DFT results

rVV10 run on hexagonal Sb2Te (P-3m1), +0.8% uniaxial strain along [1-100] (remark: without LO-TO splitting) finished: highest phonon wavenumber at q = 0 (without LO–TO splitting) = 161 cm-1; vs measured: Sb2Te (P-3m1): highest zone-centre phonon = 162 cm⁻¹ (film, Raman at room temperature)
PBEsol run on V2CuS4 (#44) (remark: without LO-TO splitting) finished: highest phonon wavenumber at q = 0 (without LO–TO splitting) = 519 cm-1
r²SCAN run on HfSi (Fm-3m) (remark: without LO-TO splitting) finished: highest phonon wavenumber at q = 0 (without LO–TO splitting) = 342 cm-1
PBEsol run on MgTi5 (#187), under 5 GPa (remark: without LO-TO splitting) finished: highest phonon wavenumber at q = 0 (without LO–TO splitting) = 296 cm-1
PBEsol run on Cd6ZnSe3Te4 (#160) (remark: without LO-TO splitting) finished: highest phonon wavenumber at q = 0 (without LO–TO splitting) = 216 cm-1
r²SCAN run on Mo2IrZn (#123) (remark: without LO-TO splitting) finished: highest phonon wavenumber at q = 0 (without LO–TO splitting) = 241 cm-1
PBEsol run on YZnSbO (#129) (remark: without LO-TO splitting) finished: highest phonon wavenumber at q = 0 (without LO–TO splitting) = 462 cm-1
r²SCAN run on orthorhombic InVO4, strained +0.75% in shear between [010] and [001] (remark: without LO-TO splitting) finished: highest phonon wavenumber at q = 0 (without LO–TO splitting) = 943 cm-1; vs measured: unstrained InVO4 (Cmcm): highest zone-centre phonon = 918 cm⁻¹ (Raman)